Computed values

Compound, Space group, System, experimental value, Theory, Remark, Result
Y₂AgGa, "P4/mmm, tetragonal", -, -, PET-OMat-S (machine-learned potential), -, bulk elastic modulus 63 GPa
FeCo₂Ni₃, "P2/m, monoclinic", +1% equibiaxial strain in (001), -, EAM (force field), -, strain energy 2.430 meV/atom; mean biaxial stress (tension positive) 3.341 GPa
AuAlSb₄O₁₂, "P2/m, monoclinic", -, -, SevenNet-l3i5 (machine-learned potential), -, bulk elastic modulus 132 GPa
Hf₅Al₂C₃, "R3̄m, rhombohedral", +1% equibiaxial strain in (0001), -, GGA-PBE, -, computed band-gap energy 0.00 eV
B2 RbCl, -, -1% equibiaxial strain in (110), -, PBEsol+SOC, doubtful, mh* (harmonic average over directions) 1.360 mₑ
Fe₂CoNi, "P2/m, monoclinic", -, -, GGA-PBEsol, -, d_min(Ni–first shell) 2.410 Å; d_max from Ni to its first coordination shell 2.433 Å
HfNiGe2, Pmc21, -, -, GGA-PBE, without LO-TO splitting, highest phonon wavenumber at q = 0 (without LO–TO splitting) 239 cm^-1
Ta₂IrCo₅, "Amm2, orthorhombic", -, -, GGA-PBEsol, -, min. optical phonon freq. at Γ (imag. as negative) 99.50 cm^-1
Pb₂TiZrO₆, "Pmm2, orthorhombic", -, -, SevenNet-0 (machine-learned potential), without LO-TO splitting, highest phonon wavenumber at q = 0 (without LO–TO splitting) 714 cm^-1
B2 NiAl, "Pm3̄m, cubic", "under uniaxial strain of +3.6% in the [001] direction, other dimensions fixed", -, GGA-PBEsol, -, DOS within ~0.2 eV of EF 0.424 states/eV per atom; mean magnitude of the group velocity on the Fermi surface 6.908 10⁵ m/s; strain energy 10.35 meV/atom; tension-positive uniaxial stress 7.393 GPa
CoCu₃, "Fm3̄m, cubic", -, -, HSE, -, net magnetization 0.47 μB/atom
Pb₃ZrTi₂O₉, "Pm, monoclinic", -, -, GGA-PBEsol, -, computed band-gap energy 2.00 eV
BaSrHf2O6, Pmm2, -, -, GGA-PBE, -, unit cell dimension a 4.178 Å; lattice constant b 8.356 Å; c 4.178 Å; calculated density 7.718 g/cm³; ⟨dNN⟩ 2.252 Å
SnMoSe₂Te₂, "P6̄m2, hexagonal", -, -, PBE+D3(BJ), -, formation energy per atom -0.28 eV atom⁻¹
Bi₂RuTiO₆, "P4/mmm, tetragonal", -, -, GGA-PBEsol, -, net magnetization 0.05 μB/atom
4H-Ge, "P6₃/mmc, hexagonal", -, "Ge (Fd-3m): volume 22.64 Å³/atom (298 K, diffraction)", PET-MAD-S 1.6 (machine-learned potential), -, volume per atom 23.0 Å3/atom
CaPd₅, "P6/mmm, hexagonal", -, -, PET-OMAD-S (machine-learned potential), -, min. optical phonon freq. at Γ (imag. as negative) 59.90 cm^-1
Ti₂CN, "P4/mmm, tetragonal", +0.8% strain applied along the [100] axis, -, GFN1-xTB (tight binding), -, min. optical phonon freq. at Γ (imag. as negative) 227.3 cm^-1
WCu₅, "R3̄c, rhombohedral", -, -, r²SCAN, -, "calculated density 11.23 g/cm³; ⟨dNN⟩ 2.560 Å; unit cell dimension a 4.477 Å; c 25.64 Å; ⟨dNN⟩ (W site, 12-fold coordination) 2.599 Å"
Ir₂PtNiSi₄, "Pm, monoclinic", -2% equibiaxial strain in (001), -, GGA-PBEsol, -, DOS within ~0.2 eV of EF 0.200 states/eV per atom; strain energy 13.42 meV/atom; mean biaxial stress (tension positive) -7.857 GPa
AgBiPI, Pm, at 1.5 GPa, -, PET-OMat-S (machine-learned potential), -, volume per atom 27.1 Å3/atom
AlB₂N₃, "P3m1, trigonal", -, -, DFT-LDA, "doubtful: the average over energy may be far from the value at the Fermi level itself, and can even change the other way", DOS within ~0.4 eV of EF 0.190 states/eV per atom
BaSrZrTiO6, P4/nmm, -, -, r²SCAN, -, ΔE relative to the F4̄3m configuration -5.136 meV/atom
Li₂TaNbO₆, "Amm2, orthorhombic", +1.5% equibiaxial strain in (100), -, GGA-PBEsol, -, strain energy 1.671 meV/atom; mean biaxial stress (tension positive) 1.566 GPa
Y₂ScAlN₄, "R3̄m, rhombohedral", "(101̄0) in-plane biaxial strain of +1.5%, no out-of-plane cell relaxation", -, HSE, doubtful: it includes the strain energy of another functional's geometry, strain energy 15.95 meV/atom
LiAgNb₂O₆, "R3, rhombohedral", +2.4% equibiaxial strain in (0001), -, GGA-PBE, -, volume per atom 13.1 Å3/atom
Cd2SnZnO4, Pm, -, -, PBE+D3(BJ), -, volume per atom 15.1 Å3/atom
SnGeS₄, -, "isolated sheet, keeping the SnGeSe₄ lattice", -, GGA-PBE, -, electron affinity χ 5.86 eV
fcc CrH₂, -, -, -, DFT-LDA, not the ground state; doubtful, isotropic aggregate VP 8.179 km/s; polycrystalline transverse sound velocity 4.434 km/s; θD from elastic constants 840.9 K
CaPbTi₂O₆, "Pmm2, orthorhombic", "under uniaxial strain of -2.25% in the [010] direction, other dimensions fixed", -, GGA-PBEsol, -, ⟨dNN⟩ 1.953 Å; d_min(O–first shell) 1.759 Å; d_max from O to its first coordination shell 1.961 Å
Fe₂Ga₃Al₃, "P2/m, monoclinic", +1% equibiaxial strain in (001), -, GGA-PBE, doubtful, mh* (harmonic average over directions) 1.126 mₑ
Pb4SnS3Te2, I4mm, -1% uniaxial strain along [110], -, PET-MAD-S 1.6 (machine-learned potential), -, volume per atom 29.7 Å3/atom